| crystal | space group | case | method | result | measured |
|---|---|---|---|---|---|
| AlPS4 | I222 | - | r2SCAN | average electron effective mass 1.01 m_0 | - |
| YOCl | R-3m | - | vdW-DF3-opt2 | cell volume per atom 19 Å³ per atom | YOCl (P4/nmm): volume 16.75 Å³/atom (diffraction) |
| CaI2 | P-3m1 | - | r²SCAN+rVV10 | formation energy -1.8 eV atom⁻¹ | formation enthalpy -533 kJ/mol (298 K) |
| KHg2 | Imma | - | r2SCAN | transparency bandwidth above the lowest plasmon energy 0.31 eV; hyperbolic bandwidth 0.01 eV; metric chroma (C*) 16; L* 58; a* (CIE 1976 L*a*b*) 10; CIELAB yellow-blue coordinate b* -13 | - |
| MgSiF6 | Imma | - | r²SCAN, of the electrons alone, at long wavelengths | n_max − n_min 0.021; n 1.286 | - |
| Ra3Au2 | P4/mbm | - | PBEsol with the coupling to phonons | γ 4.76 mJ/(mol K²) | - |
| NaTiO(PO4) | Cc | - | r²SCAN+rVV10 | calculated Eg 3.6 eV | - |
| PdBiPo | P2_13 | - | linear response in PBEsol | electron-phonon coupling constant λ 0.42 | - |
| trigonal GeSb2Te4 | - | - | r²SCAN+D4 | average electron effective mass 0.15 m_0 | - |
| half-Heusler MgCuSb | - | - | PBEsol | electron-phonon-coupling-weighted log-average phonon energy 13.5 meV; λep⟨(ħω)²⟩ 39 meV² | - |
| Zr6MoTe2 | P-62m | wavelength: 633, thickness: 10 | PBEsol | smallest eigenvalue of the plasma frequency tensor 2.38 eV; plasma frequency anisotropy ωp,mid/ωp,max along the principal axes 0.56; R at 633 nm 59 %; Q_LSP (−ε′/ε″) at 633 nm 0.09; L* 79; a* (CIE 1976 L*a*b*) 0.00 | - |
| Na2O2 | P-62m | - | r2SCAN | optical dielectric constant 2.36; lowest optical phonon frequency ω_opt(Γ) 163 cm-1; maximum zone-center phonon frequency with LO-TO splitting 861 cm-1; in-phase vibration frequency of Na and its periodic replicas 233 cm-1 | - |
| Tl2FeGaSe4 | P-4m2 | - | r²SCAN+rVV10 | electron effective mass for density of states calculations 0.43 m_0; electron effective mass in the lightest direction 0.40 m_0; effective electron mass mn* in the direction of largest mass 0.50 m_0; interband spacing to the next-higher band at the electron band edge 0.20 eV; valence-band DOS effective mass 1.44 m_0; effective hole mass mh* along the direction of smallest mass 0.57 m_0 | - |
| ZrPdSb | P4/nmm | - | r2SCAN | net magnetization 0.0 μB per atom | - |
| SnClF | P4/nmm | - | HSE06 | calculated lowest direct bandgap 3.88 eV; calculated band gap including spin-orbit coupling 3.22 eV | - |
| Mn2Cu4GaAl | R-3m | - | r2SCAN | net magnetization 1.0 μB per atom | - |